We ran GGA-PBEsol on NbAs in I4_1md, #109 and found that its lattice constant a is 3.438 Å, its lattice constant c is 11.59 Å, its density is 8.133 g/cm³, its mean distance to the nearest neighbour is 2.602 Å and its shortest distance between two atoms is 2.602 Å. In the lab, it shows a = 3.452, c = 11.68 Å (NbAs type) and a density of 7.93 g/cm³ (tetragonal).

We ran DFT-LDA on Cu3Zn(11-20) in R-3m, #166 (6.4-Å-thick slab) and found that its work function is 4.71 eV.

We ran GGA-PBEsol on In2AlP2Sb(11-20) in P-3m1, #164 (7.6-Å-thick slab) and found that its surface energy is 0.48 J/m2.

When a neutral Bi vacancy (site 3 of 3) in BiTe in P-3m1 (36-atom cell, Bi-rich) is calculated with PBE+D3(BJ) (remark: doubtful), the formation energy is 1.77 eV.

We ran r²SCAN on a neutral Nb-on-Na antisite in NaLiNb2O6 in R3 (40-atom cell, from the pure elements) and found that its formation energy is 2.32 eV.

We ran GGA-PBE on a carbon substitutional on nitrogen in ordered Sc0.5Ga0.5N in R-3m, #166 (1 of 14 replaced) and found that its lattice constant a is 3.156 Å, its lattice constant c is 14.95 Å, its mean distance from the doped site to its 6 nearest neighbours is 2.210 Å and its change in volume per atom is 0.909 %.

We ran GGA-PBEsol on a neutral Li vacancy (site 1 of 2) in Li3VO4 in Pmn21 (32-atom cell) and found that its mean outward shift of the defect site's first shell of neighbours is 0.159 Å and its largest shift of a host atom is 0.275 Å.

We ran GGA-PBEsol on Li4SiGeO6 in Cm, #8 and found that its density is 3.040 g/cm³, its mean distance to the nearest neighbour is 1.756 Å, its lattice constant a is 5.423 Å, its lattice constant b is 9.496 Å, its lattice constant c is 4.762 Å and its β of the conventional cell is 90.17 °.

When Hf2VN3 in P-3m1, #164 is calculated with r²SCAN, the lattice constant a is 3.146 Å and the lattice constant c is 14.92 Å.

When AgTlTe(010) in Pnma, #62 (7.4-Å-thick slab) is calculated with HSE06@PBE, the electron affinity is 3.63 eV.

We ran Tersoff (force field) on a neutral Ge vacancy in Ge in R-3m (under +1.6% of biaxial strain in the (111) plane, 32-atom cell, from the pure elements) and found that its formation energy is 3.37 eV. When Ge (Fd-3m) is measured, the vacancy formation energy is 2.01 eV.

When WSiC2 in P3m1, #156 is calculated with PET-MAD-S 1.6 (machine-learned potential), the shear modulus (Hill average) is 92.49 GPa, the Young's modulus (Hill average) is 245.3 GPa, the elastic constant C11 is 383.1 GPa, the elastic constant C12 is 150.2 GPa, the elastic constant C13 is 138.5 GPa and the elastic constant C33 is 508.0 GPa.

We ran optB88-vdW on face-centered cubic Ag and found that its density of states within about 0.4 eV of the Fermi level is 0.268 states/eV per atom, its Drude plasma energy (mean over directions) is 9.421 eV and its resistivity times mean free path, ρλ (mean over directions) is 8.316 10⁻¹⁶ Ω m². Experimentally, Ag (Fm-3m) has a plasma energy of 9.1 eV (Drude, interband term separate).

When ordered CdS0.5Te0.5 in P3m1, #156 is calculated with PET-OMat-S (machine-learned potential), the elastic constant C44 is 11.39 GPa, the Poisson's ratio (Hill average) is 0.352, the longitudinal speed of sound in a polycrystal is 3.408 km/s, the transverse speed of sound in a polycrystal is 1.628 km/s and the elastic Debye temperature is 173.5 K.

We ran r²SCAN on ordered Zr0.5Ti0.5O2 in P2_1, #4 and found that its shortest distance between two atoms is 1.879 Å.

When Sc5AlN6(100) in C2/m, #12 (9.4-Å-thick slab) is calculated with GGA-PBE, the ionization energy is 3.26 eV.

When the (100) surface of Cd2HgSSe2 in Imm2 (4.3 Å film) is calculated with PET-OMAD-S (machine-learned potential), the surface energy is 0.26 J/m2.

We ran GGA-PBE on a neutral Sc-on-Y antisite in YSc2N3 in Pmmm (24-atom cell, from the pure elements) (remark: doubtful: it includes the strain energy of another functional's geometry) and found that its formation energy is -0.84 eV.

When In2Ga2AlAs5(11-20) in R3m, #160 (6.3-Å-thick slab) is calculated with PET-OMAD-S (machine-learned potential), the surface energy is 0.60 J/m2.

When ordered GaP0.8Sb0.2(100) in Imm2, #44 (6.0-Å-thick slab) is calculated with HSE06@PBE, the ionization energy is 5.62 eV.

We ran PET-MAD-S 1.6 (machine-learned potential) on WSnS2Te2 in Imm2, #44 and found that its lowest optical phonon at the zone centre (negative if imaginary) is 38.84 cm⁻¹.

When Sr2MgB2O6(100) in C2/m, #12 (11.8-Å-thick slab) is calculated with PET-MAD-S 1.6 (machine-learned potential), the surface energy is 1.07 J/m2.

When a neutral nickel antisite on the copper site in Ni2Cu in P-3m1, #164 (cell size N_atoms = 27) is calculated with GGA-PBE, the density of states within about 0.4 eV of the Fermi level is 1.261 states/eV per atom, the spin polarisation near the Fermi level is -59.28 %, the net spin moment of the cell is 10.17 μB and the largest spin moment on one atom is 0.600 μB.

We ran GGA-PBEsol on RuNiSi2 in P4/mmm, #123 and found that its lowest optical phonon at the zone centre (negative if imaginary) is 128.2 cm⁻¹.

We ran DFT-LDA on the (001) surface of GdN in Fm-3m (9.8 Å film) and found that its surface energy is 1.10 J/m2.

When a two-dimensional crystal of 2H-TaS2 (N = 2 layers) is calculated with optB88-vdW, the work function is 6.20 eV. In the lab, TaS2 (P63/mmc) shows a work function of 5.6 eV.

We ran GGA-PBEsol on a chlorine substitutional on oxygen (next to 1 Al, 1 Cu and 2 In) in Cu2InAlO4 in C2/m, #12 (Cl doping level: 25%) and found that its mean distance from the doped site to its 4 nearest neighbours is 2.641 Å and its change in volume per atom is 19.95 %.

We ran PBE+D3(BJ) on TaIrS4 in Pmn2_1, #31 and found that its lattice constant a is 3.461 Å, its lattice constant b is 11.23 Å, its lattice constant c is 11.48 Å, its density is 7.460 g/cm³, its mean distance to the nearest neighbour is 2.391 Å and its mean spacing of the layers is 5.742 Å.

When Cd2ZnTe3(010) in Imm2, #44 (13.5-Å-thick slab) is calculated with bond-order (force field), the surface energy is 0.59 J/m2.

When InB3P2Sb2 in R3m, #160 is calculated with r²SCAN, the lattice constant a is 3.695 Å, the lattice constant c is 36.98 Å, the density is 5.159 g/cm³, the mean distance to the nearest neighbour is 2.129 Å and the shortest distance between two atoms is 1.948 Å.

When a neutral oxygen monovacancy (next to 2 Ge and 1 Si) in ordered Ge0.5Si0.5O2 in Cmmm, #65 (24-atom supercell, elemental reference states) is calculated with GGA-PBEsol, the formation energy is 4.72 eV.

When Cs3CdPb2F9 in P-3m1, #164 is calculated with r²SCAN, the volume is 20.9 Å³/atom.